Computed values

formula; space group; case; method; remark; result; measured
Ag5SnPbO6; P312; -0.75% uniaxial strain along [11-20]; DFT-r2SCAN; -; density of states within about 0.4 eV of the Fermi energy 0.116 states/eV per atom; -
SiGe; R3̄m; +1.5% (0001) biaxial strain; GFN1-xTB (tight binding); -; theoretical energy gap 0.00 eV; Si0.5Ge0.5 (alloy, amorphous): optical gap 1.45 eV (film, hydrogenated a-Si,Ge:H, about 50 at.% Ge, glow discharge, Tauc plot)
Ga5AlP6; P31m; -; DFT-PBEsol; -; theoretical energy gap 1.39 eV; -
Ca₆SnGeO₂; P4/mmm; -; PBE+D3(BJ); -; bulk elastic modulus 62 GPa; -
zinc-blende CdTe; -; under an applied pressure of 3 GPa; DFT-PBE; -; average volume per atom 33.8 Å3/atom; CdTe (F-43m) at ambient pressure: volume 34.01 Å³/atom (diffraction)
Pt₃NiGeSi₃; Pm; under an applied pressure of 5 GPa; DFT-PBEsol; -; average volume per atom 14.1 Å3/atom; -
KAgCl₂; P3̄m1; -; DFT (LDA); -; average volume per atom 23.3 Å3/atom; -
W3Nb4; R-3m; -; AM05; -; density of states within about 0.2 eV of the Fermi energy 0.967 states/eV per atom; -
GeSiO4; P2/c; +2% biaxial strain in the (001) plane; PET-OMAD-S (machine-learned potential); -; average volume per atom 8.7 Å3/atom; -
PtPdSi; F-43m; -; DFT-PBE; -; average volume per atom 15.8 Å3/atom; -
CsFe₂SiAs; I4mm; AFM stacking of FM (001) layers; optB88-vdW; -; theoretical energy gap 0.00 eV; -
wurtzite ZnS; P6₃mc; uniaxially strained by +2.4% along [112̄0]; GW (G0W0 from LDA); -; theoretical energy gap 3.36 eV; unstrained ZnS (2H, P63mc): band gap 3.91 eV (2 K, gap at Gamma)
Hf₂Br₃Cl₃; Cm; +1% (001) biaxial strain; PBE+D3(BJ); -; "lattice parameter a 6.097 Å; b-axis lattice constant 11.03 Å; lattice parameter c 6.335 Å; theoretical density 5.481 g cm⁻³; average nearest-neighbour interatomic distance 2.541 Å; smallest first-neighbour distance of chlorine 2.465 Å"; -
In₂O₃; P3̄m1; -; GW (G0W0 from PBE); -; theoretical Eg^dir 1.399 eV; In2O3 (cubic bixbyite, Ia-3): band gap 2.7 eV (single crystal, photoemission)
In₄As₃P; P4̄3m; -; GFN1-xTB (tight binding); -; "modulus of rigidity (Hill average) 15.91 GPa; E_Hill 43.59 GPa; elastic tensor component C11 70.65 GPa; elastic tensor component C12 48.75 GPa; elastic tensor component C44 20.43 GPa; Hill-averaged Poisson ratio 0.370"; -
WZrS₂Te₂; Pm; constrained to the WMoS₂Te₂ lattice; PBE+D3(BJ); -; "average nearest-neighbour interatomic distance 2.567 Å; average distance from the Zr site to its 3 nearest neighbors 2.491 Å"; -
Sn3PbS2Se2; -; sheet, +1.5% biaxial strain in its plane; DFT-r2SCAN; doubtful; CBM depth below vacuum 3.27 eV; -
BiPd; Cmc2₁; -; DFT-PBEsol; -; E_form -0.28 eV atom⁻¹; -
RuCuAl₄; P4/mmm; shear strain of +4.5% between the [100] and [001] directions; DFT-PBEsol; -; "average nearest-neighbour interatomic distance 2.484 Å; smallest first-neighbour distance of ruthenium 2.480 Å; distance from Ru to its farthest first-shell neighbor 2.699 Å"; -
SnSi₄C₅; P3m1; -; HSE06@PBE; -; theoretical Eg^dir 3.402 eV; -
Sn₄SiC₃; Pmm2; under an applied pressure of 2 GPa; r²SCAN+rVV10; -; density of states within about 0.2 eV of the Fermi energy 0.317 states/eV per atom; -
Hf₂ZrNb₃N₆; P3m1; -; MACE-MPA-0 (machine-learned potential); -; lowest ω_opt(Γ) (< 0 if imaginary) 59.03 cm-1; -
Nb₂WMo₃; Cmm2; -2% (001) biaxial strain; SevenNet-l3i5 (machine-learned potential); -; average volume per atom 16.4 Å3/atom; -
Rb₃Ge₃Br₂ClI₆; Cm; -; DFT-PBEsol; -; "lattice parameter a 13.45 Å; b-axis lattice constant 8.256 Å; lattice parameter c 9.968 Å; theoretical density 4.301 g cm⁻³; average nearest-neighbour interatomic distance 2.874 Å; β (conventional cell) 93.49 deg"; -